beta-oxalic acid (C2H2O4); PBEsol+D3; cell volume per atom 8.5 Å³/atom [experiment: volume 9.70 Å³/atom (228 K, diffraction)]
Al3 Cu3 Hf3 Ir2 Ni1 [Imm2, No. 44]; r2SCAN+rVV10; cell volume per atom 14.8 Å³/atom
ordered Sn0.5Ge2.5C [Cmm2, No. 35]; r2SCAN meta-GGA; cell volume per atom 18.1 Å³/atom
In1 O2 Ti4 Zn1 [P-6m2, No. 187]; DFT (PBEsol); cell volume per atom 13.3 Å³/atom
Nb1 Ni2 V3 [Fmm2, No. 42]; HSE06 hybrid DFT; cell volume per atom 13.2 Å³/atom
KAu [Cmcm]; r2SCAN meta-GGA; cell volume per atom 32.3 Å³/atom
ZnAl2SeTe3 [P1]; DFT (PBEsol); cell volume per atom 28.3 Å³/atom
Ca1 Sn1 Te2 [C2/m, No. 12]; optB88-vdW; cell volume per atom 32.6 Å³/atom
Al2 Cu1 Ni1 [P3m1, No. 156]; HSE06 hybrid DFT; cell volume per atom 13.4 Å³/atom
Ba1 Bi2 Mn2 [I4/mmm, No. 139], 1 GPa; HISS; cell volume per atom 30.3 Å³/atom
Al1 Ni2 Si2 [P-3m1, No. 164]; HISS; cell volume per atom 12.3 Å³/atom
Ca1 Li2 Sb2 Zn1 [P-4m2, No. 115]; r2SCAN meta-GGA; cell volume per atom 25.8 Å³/atom
Au2 Mg1 Sc1 [Fm-3m, No. 225]; SOGGA; cell volume per atom 17.8 Å³/atom
VIr2Rh [P4/mmm], -2% biaxial strain in the (110) plane; DFT (PBEsol); cell volume per atom 13.1 Å³/atom
RuOI2 [Immm]; rVV10; cell volume per atom 24.9 Å³/atom
ordered InP0.75As0.25 [R-3m, No. 166]; HSE06 hybrid DFT; cell volume per atom 21.1 Å³/atom